DFT results

hybrid DFT (HSE06) gives PtLi2C6 (#166) a magnetic moment of 0.0 μB per atom.

DFT (r2SCAN) gives Co2FeMg (#225) a formation energy of 0.1 eV per atom.

DFT (r2SCAN) predicts that Ag2InGaTe2Se2 (Pc) has a magnetic moment of 0.0 μB per atom.

DFT (r2SCAN) predicts that Ga3Mg (#221) has a formation energy of 0.0 eV per atom.

r²SCANh gives Au2BeCdCs2Te4 (#21) a volume of 36 Å³ per atom.

r²SCAN+U predicts that Mn2SiO4 (manganese orthosilicate) (#227) (temperature: 300) has a share of the heat-carrying phonons' scattering that is by four-phonon collisions at 300 K by the Boltzmann equation in r2SCAN+U of 8.6 % and a free path beyond which half of the heat is carried at 300 K by the Boltzmann equation in r2SCAN+U of 37.1 nm.

DFT (r2SCAN) predicts that SnCoSc (#189) has a formation energy of -0.4 eV per atom.

r²SCAN+rVV10 predicts that B1 lithium hydride has a bulk modulus of 37 GPa. Measurements on it find a bulk modulus of 32 GPa (polycrystal, 298 K, 7Li isotope, Voigt average of single-crystal constants, ultrasound).

r²SCAN+U gives SrMoO4 (strontium molybdate) (#14) a volume of 16 Å³ per atom. When SrMoO4 (I41/a) is measured, the volume is 14.64 Å³/atom (298 K, diffraction).

Boltzmann equation in the hybrid HSE06 predicts that NiPbNa2O4 (#10) (temperature: 300) (remark: without scattering by spins) has a mean lattice thermal conductivity at 300 K by the Boltzmann equation in HSE06 of 5.31 W/(m K), a lattice thermal conductivity in its worst direction at 300 K by the Boltzmann equation in HSE06 of 3.33 W/(m K) and a ratio of the best direction's lattice thermal conductivity to the worst's at 300 K by the Boltzmann equation in HSE06 of 2.08.

perturbation theory (r²SCAN) predicts that RuP4 (ruthenium tetraphosphide) (#15) (temperature: 600, bands: hse06, carriers: holes, doping: 19) has an electronic permittivity, as AMSET was given it of 15.7.

r²SCAN+U predicts that WUO6 (#75) has a formation energy of -2.7 eV per atom.

DFT (r2SCAN) predicts that AlMnSi (#129) (temperature: 300, grain: 20) has a lattice thermal conductivity along c at 300 K by the Boltzmann equation in r2SCAN of 27.24 W/(m K).

DFT (r2SCAN) predicts that the (01-15) Hf2B2C surface (#166) has a work function of 4.0 eV.

hybrid DFT (HSE06) predicts that ZnBeTe2 (P-4m2) has a calculated band gap of 2.5 eV.

DFT (PBEsol) predicts that WLaCaO4F3 (#9) has a formation energy of -3.2 eV per atom.

DFT (r2SCAN) gives WAlGe (C2/c) a volume of 15 Å³ per atom.

hybrid DFT (HSE06) gives MgLa2B2O7 (#113) a calculated band gap of 6.5 eV.

isotropic Eliashberg theory in r²SCAN gives Cu7RuH6 (#225) (spin-orbit: if heavy) a superconducting temperature by isotropic Eliashberg theory of 6.4 K.

PBEsol with the coupling to phonons predicts that V6CoGa (Pm-3) has a Sommerfeld coefficient γ of 50.96 mJ/(mol K²).

perturbation theory (r²SCAN) gives Zn3TeS2 (#9) an electronic permittivity, as AMSET was given it of 6.3.

DD-r²SCANH with spin-orbit coupling predicts that CuAg4I5 (#12) has a calculated band gap of 2.8 eV.

r²SCAN+U gives V3NiLi11O10F5 (#5) a bulk modulus of 105 GPa.

DFT (r2SCAN) gives InAuNb6 (#210) a density of 9.93 g/cm³, an energy above competing phases of 25 meV/atom, a cohesive energy of 5.64 eV/atom and a states at Fermi level of 1.47 per eV per atom.

PBEsol, with HSE06's band energies predicts that MoO3 (molybdenum trioxide) (#161) (carriers: holes) has a holes' density-of-states mass on HSE06's bands of 5.24 mₑ.

hybrid DFT (HSE06) predicts that LaSiTe3 (#148) has a calculated band gap of 1.9 eV.

DFT (r2SCAN) gives Mg3S2O10H2 (#96) a formation energy of -2.1 eV per atom.

r²SCAN+U predicts that Li2CuO3 (C2/m) has a formation energy of -1.3 eV per atom.

DFT (r2SCAN) predicts that CsSrH3 (Pm-3m) has a volume of 23 Å³ per atom.

an index that was given by hand gives Ti3V2O11 (C2/c) (gap: HSE06, wavelength: 248, period: 100, width: 30, height: 150) (remark: with an index that was given by hand) a wire-grid transmittance at 248 nm of 41 %, a film's refractive index n at 248 nm of 2.77 and a film's extinction coefficient k at 248 nm of 1.61.

DFT (r2SCAN) predicts that rutile tin dioxide (#136) (temperature: 300) has a lattice thermal conductivity along c at 300 K by the Boltzmann equation in r2SCAN of 59.87 W/(m K). As measured, it has a thermal conductivity of 98 W/(m K) (along c, 300 K).

DFT (r2SCAN) predicts that Ga2ZnSiAs4 (#121) has a formation energy of -0.4 eV per atom.